DFT results

SiO2 (I41/amd) / PBEsol (remark: without LO-TO splitting) / highest optical phonon frequency at Γ: 923 cm-1 [experiment: SiO2 (rutile (stishovite), P42/mnm): highest zone-centre phonon = 967 cm⁻¹ (Raman scattering)]
ZrN (Fm-3m), lattice parameters set to TiN values / PET-MAD-S 1.6 (machine-learned potential) / polycrystalline longitudinal sound velocity: 10.15 km/s / transverse sound velocity v_t of the polycrystalline aggregate: 5.014 km/s / elastic-constant Debye temperature T_D: 790.2 K [experiment: unstrained ZrN (B1, Fm-3m): Debye temperature = 515 K (calorimetric, computed per mole of metal atoms, not per mole of all atoms, low-temperature specific heat)]
MoW2Se6, atomically thin sheet / PBEsol / electron affinity: 3.62 eV
SnCuAg2 (Fm-3m) / PBE / ΔE_f: 0.11 eV/atom
LiIn (R-3m) / rSCAN (remark: doubtful) / average Fermi velocity: 8.886 10⁵ m/s
VTaO5 (Pnma) / PBEsol (remark: doubtful) / m_h* (harmonic average over directions): 1.983 mₑ
Lu2Sc2Si3 (P-6m2), at 6 GPa / PBE / density of electronic states g(E) within roughly 0.2 eV on either side of the Fermi level: 0.648 states/eV per atom
orthorhombic ZnSiN2 (Pna21), +1% (010) biaxial strain / PBE / calculated E_g (direct): 3.379 eV
cubic SnSrO3 / PBE / average volume per atom: 13.9 Å^3/atom [experiment: SnSrO3 (Pnma): volume = 13.07 Å³/atom (diffraction)]
Au3AgO2 (R-3m), -0.75% (0001) biaxial strain / PBEsol / perpendicular strain ε_⊥ along the (0001) normal: 1.169 %
GeSiN2O (P21), +0.75% biaxial strain in the (100) plane / revPBE+D3(BJ)-ATM / m_h* (harmonic average over directions): 1.926 mₑ / E_strain: 0.916 meV atom⁻¹ / average of the two in-plane principal stresses (tension taken as positive): 1.583 GPa
AlV2O4 (Fd-3m), started as Imma / LDA (remark: not the ground state) / density of electronic states g(E) within roughly 0.4 eV on either side of the Fermi level: 0.592 states/eV per atom
GeSe, atomically thin sheet / HSE06@PBE / calculated E_g (direct): 3.184 eV
Pb4SSe3 (Pm), under an applied pressure of 6 GPa / rev-vdW-DF2 / average volume per atom: 25.0 Å^3/atom
layered RhLiO2 / PBEsol / bulk modulus: 130 GPa
SiGe (I-4m2) / PBE / density of electronic states g(E) within roughly 0.2 eV on either side of the Fermi level: 0.359 states/eV per atom / average Fermi velocity: 13.34 10⁵ m/s
Ta3W2HfN6 (Pmm2) / MACE-MPA-0 (machine-learned potential) / lowest optical-branch frequency at the BZ center (negative for an imaginary mode): -75.66 cm-1
LaNiP (P63/mmc) / PBE / a: 4.024 Å / lattice constant c: 16.41 Å
Mg2CdZnO4 (Pm), -0.8% biaxial strain in the (001) plane / PBEsol / a: 5.284 Å / length of lattice vector b: 3.298 Å / lattice constant c: 5.869 Å / crystallographic density D_x: 4.715 g/cc / nearest-neighbor distance averaged over all atoms: 1.987 Å / shortest Zn–X distance (X in the first shell): 1.960 Å
bcc Ta / PBEsol / crystallographic density D_x: 16.98 g/cc / nearest-neighbor distance averaged over all atoms: 2.844 Å / a: 3.283 Å / average distance from the Ta site to its 8 nearest neighbors: 2.844 Å [experiment: density = 16.6 g/cm³ (at STP), a = 3.3 Å (bcc, 298 K)]
MgKSb (P4/nmm) / PBE / a: 4.840 Å / lattice constant c: 8.346 Å / crystallographic density D_x: 3.145 g/cc / nearest-neighbor distance averaged over all atoms: 3.177 Å [experiment: a = 4.812, c = 8.202 Å]
Mg3Zn3Al4N8 (C2), -1.5% uniaxial strain along [010] / r2SCAN / conduction-band effective mass: 0.25 mₑ
Sn2Ag3Pd3 (R-3m) / PBE / crystallographic density D_x: 10.14 g/cc / nearest-neighbor distance averaged over all atoms: 2.769 Å / a: 4.622 Å / lattice constant c: 23.38 Å / mean radius of the first coordination shell around the silver site: 3.022 Å
Sn3Ni12Sb (Pmm2) / PBEsol / average volume per atom: 12.4 Å^3/atom
Ga3InO6 (Cm), [010] axis strained uniaxially by +0.75% / GFN1-xTB (tight binding) / E_strain: 0.392 meV atom⁻¹ / uniaxial stress (+ tensile, − compressive): 1.397 GPa
Sn2Si4C3Ge3 (P3m1), under an applied pressure of 4 GPa / rev-vdW-DF2 / density of electronic states g(E) within roughly 0.4 eV on either side of the Fermi level: 0.271 states/eV per atom
B2 AuCs, under an applied pressure of 4 GPa / r2SCAN / average volume per atom: 32.8 Å^3/atom [experiment: AuCs (Pm-3m) at ambient pressure: volume = 38.71 Å³/atom (diffraction)]
CSi5 (I-4m2) / PET-OMat-S (machine-learned potential) / modulus of rigidity (Hill average): 67.10 GPa / VRH Young's modulus: 166.9 GPa / stiffness matrix element C11: 194.8 GPa / stiffness matrix element C12: 50.84 GPa / stiffness matrix element C13: 75.18 GPa / stiffness matrix element C33: 185.9 GPa
PdSnCu2 (P-6m2), lattice parameters set to Cu2SnBi values / PBE / calculated VBM–CBM gap: 0.00 eV
CuAuO4 (Amm2) / PBE+D3(BJ) (remark: doubtful) / length of lattice vector b: 2.991 Å / nearest-neighbor distance averaged over all atoms: 1.975 Å / shortest Au–X distance (X in the first shell): 2.027 Å / first-shell Au bond distance (max.): 2.030 Å
rock-salt VN (Fm-3m) / PBE / average volume per atom: 8.8 Å^3/atom [experiment: volume = 8.82 Å³/atom (293 K, diffraction)]
As2O5 (Fdd2), -2.4% (100) biaxial strain / PBEsol / conduction-band effective mass: 0.44 mₑ